formula	space group	case	experiment	functional	remark	result
tetragonal MnP2F12	I-42d	-	-	PBE+U	-	cell volume per atom 14 Å3/atom
rhombohedral LaNi3	R-3m	-2% [1-100] uniaxial strain	unstrained LaNi3 (R-3m): volume = 15.56 Å³/atom (diffraction)	PBEsol	-	cell volume per atom 15 Å3/atom
cubic Rb2InCuCl6	Fm-3m	+2.4% equibiaxial strain in (001), other strain components zero	-	vdW-DF-C09	-	calculated minimum direct band gap 0.415 eV
SbInSeTe2	-	sheet	-	PBE	doubtful	valence band maximum below the vacuum level 4.9 eV